DFT results

According to r²SCAN, trigonal Tl₂Cd₄Hf₆N₃ (P-3m1, No. 164) has a ΔHf of -0.81 eV atom⁻¹.

According to r²SCAN+rVV10, KPb5ScO12 (Cm) has a ΔHf of -1.46 eV atom⁻¹.

According to r²SCAN, Rb2VSe3 (C2/m) has a largest atomic magnetic moment of 0.52 Bohr magnetons, a magnetic polarization J of 0.00 T and an energy of the lowest non-ferromagnetic order relative to the ferromagnetic state of -89 meV per magnetic atom.

According to r²SCAN, Cs2HgRu(CN)6 (Fm-3m) has a V/N of 21.2 Å3/atom.

According to r²SCAN, a trigonal SnSc₂CsTe₂(01-13) slab (P-3m1, No. 164) has an electron work function of 3.33 eV.

At the HSE level, monoclinic FeMgLaSrO₆ (Cm, No. 8) shows a calculated energy gap of 2.32 eV.

According to r²SCAN, orthorhombic Nb₁₄CrO₁₅ (Pmmm, No. 47) has a crystal density of 7.13 g/cc, an E_hull (compound itself excluded from the hull) of 21 meV per atom, an E_coh per atom of 6.72 eV atom⁻¹ and a density of states at the Fermi level of 0.32 per eV per atom.

At the an estimate of Ce³⁺'s light (r²SCAN+U ΔSCF and a learned potential's force constants, scaled to measurement) level, SrAl2S4 (I422) shows an estimated Eem (Ce³⁺, 5d→4f) of 3.23 eV.